Computed values

Task: estimate the r²SCAN result for trigonal LiCu₂AlP₂ (P3̄m1).
Answer: volume 14.8 Å^3/atom

Q: What does HSE give for tetragonal Ba₂SrSc₂O₆ (I4/mmm)?
A: The computed band-gap energy is 4.03 eV.

Task: estimate the r²SCAN result for trigonal Sc₂CF₂ (P3̄m1).
Answer: static dielectric constant κ 23.4

Q: What does r²SCAN give for fergusonite YNbO4 (C2/c)?
A: The electron density-of-states effective mass is 3.63 m₀, the m*_e along the lightest axis is 1.13 m₀, the effective electron mass m_n* in the direction of largest mass is 4.61 m₀, the CB to CB+1 separation ΔE at the CBM k-point is 0.26 eV, the hole DOS mass is 2.70 m₀ and the minimum eigenvalue of the hole effective-mass tensor is 1.32 m₀.

In the lab, YNiBi (F-43m) shows a hole mass of 0.4 m_e (powder, 300 K, density-of-states mass from Seebeck and Hall data).
Task: estimate the r2SCAN+rVV10 result for half-Heusler YNiBi.
Answer: electron density-of-states effective mass 2.67 m₀, m*_e along the lightest axis 0.62 m₀, effective electron mass m_n* in the direction of largest mass 0.62 m₀, CB to CB+1 separation ΔE at the CBM k-point 2.18 eV, hole DOS mass 0.85 m₀ and minimum eigenvalue of the hole effective-mass tensor 0.28 m₀

Experimentally, NaAlSiO4 (nepheline, hexagonal, P63) has a density of 2.623 g/cm³ (298 K).
Task: estimate the r2SCAN+rVV10 result for orthorhombic carnegieite NaAlSiO₄.
Answer: ρ_calc 2.61 g/cm3, formation energy ΔE_cp relative to the most competing phases 19 meV per atom and cohesive energy (E_coh) 5.99 eV/atom

Task: estimate the r²SCAN result for trigonal K₂Pb₂Ge₂O₇ (P3̄).
Answer: largest principal effective mass of holes 6.725 m₀ and separation ΔE between the top valence band and the next lower band at the hole band edge 0.49 eV

Q: What does PBEsol, at 300 K with vibrations give for SrSiF6 (R-3m)?
A: The V(300 K) from PBEsol including phonons is 12.01 Å^3/atom.

Q: What does r2SCAN+rVV10 give for monoclinic YBrCl₄ (P2₁/m)?
A: The E_form is -1.83 eV/atom.

Task: estimate the r2SCAN+rVV10 result for Cs2ZnTiSe4 (I-4).
Answer: volume 33.0 Å^3/atom

Q: What does r2SCAN+rVV10 give for RbNa2Nb3O9 (P6mm)?
A: The lowest optical phonon frequency at Γ is -38 cm⁻¹ and the highest Γ-point phonon frequency including LO–TO splitting is 859 cm⁻¹.

As measured, TaS2 (P63/mmc) has a formation enthalpy of -354 kJ/mol (powder, Kubaschewski's thermochemical tables).
Q: What does r2SCAN+rVV10 give for 6R-tantalum disulfide (spin polarization neglected)?
A: The E_form is -1.20 eV/atom.